DFT results

LuTaN2 (space group P63/mmc) was studied in HSE06 (remark: doubtful), where its computed Eg equals 0.2 eV.
CdPd2Ag (space group Fm-3m) was studied in rSCAN, where its computed Eg equals 0.0 eV.
rock salt germanium telluride (at 4 GPa) was studied in HSE06 (remark: doubtful: the result may have an error that comes from the set-up or the analysis), where its computed Eg equals 0.3 eV. Measurements on GeTe (distorted rock salt, R3m) at ambient pressure find a band gap of 0.6 eV.
Within HSEsol+SOC, La2Cu3Al4Ge (space group P-4m2) (on the lattice of La2Au3Al4Ge) is found to have a computed Eg of 0.0 eV.
Within MS1, dinickel germanide (space group P4/nmm) is found to have a computed Eg of 0.0 eV.
Within LDA, NiCu6 (space group Fmmm) is found to have a computed Eg of 0.0 eV.
Ti2GeN (space group R-3m) was studied in HSE06, where its computed Eg equals 0.0 eV.
Within r2SCAN-L, C14H4S12 (space group P-1) (+3% uniaxial strain along [010], other dimensions held) (remark: doubtful: the cells may differ in a second way, such as a distortion that only some of them made, so their differences needn't come from the stated change) is found to have a computed Eg of 1.3 eV.
Au4CuZnGa2 (space group P4/mmm) (on the lattice of Rh4CuZnGa2) was studied in vdW-DF-cx, where its computed Eg equals 0.0 eV.
Within v2-sregTM, Fe7Co2Al3 (space group Immm) (Immm order with 67% unlike pairs) is found to have a computed Eg of 0.0 eV.
La6Bi3PTe2 (space group C2/m) was studied in HSE12, where its computed Eg equals 0.0 eV.
Within PBEsol, Ag2HgGeSeTe3 (space group Aem2) (Cm order with 42% unlike pairs) is found to have a computed Eg of 0.0 eV.
Within TM, Sc5HfN6 (space group C2/m) (-1% uniaxial strain along [100]) is found to have a computed Eg of 0.0 eV.
Within r2SCAN, V4MoIr5 (space group P4/mmm) is found to have a computed Eg of 0.0 eV.
FeAs (space group I41md) was studied in MS1, where its computed Eg equals 0.0 eV. Measurements on FeAs (Pnma) find a band gap of 0 eV (metallic, no gap).
As2Ga2S3Te3 (space group R3m) (on the lattice of Sb2Ga2S3Te3) was studied in mBEEF, where its computed Eg equals 0.2 eV.
Within mBEEF, Li2MgSnS4 (space group I-4) (on the lattice of Li2MgGeS4) is found to have a computed Eg of 3.3 eV.
Within SCAN+rVV10, Mg2HfAu2Ga2 (space group R-3m) is found to have a computed Eg of 0.0 eV.
InAl2BSb4 (space group P-4m2) (on the lattice of InGa2BSb4) was studied in HSE06, where its computed Eg equals 0.5 eV.
BaNbO3 (space group P63/mmc) was studied in PBEsol+DMFT, where its computed Eg equals 0.0 eV.
Within HSE06+D3(BJ), C7H9NO6S (space group P-1) is found to have a computed Eg of 4.3 eV.
Y2Ni2Ga3 (space group C2/m) (+3% shear strain between [010] and [001]) was studied in r2SCAN, where its computed Eg equals 0.0 eV.
SnGeSSe3 (space group P3m1) (+1.6% biaxial strain in the (0001) plane) was studied in rev-vdW-DF2 (remark: doubtful: it relaxed to a cell whose proportions differ from the given one's by over 8%), where its computed Eg equals 0.0 eV.
Within LDA+SOC, iron distannide (space group Fddd) is found to have a computed Eg of 0.0 eV.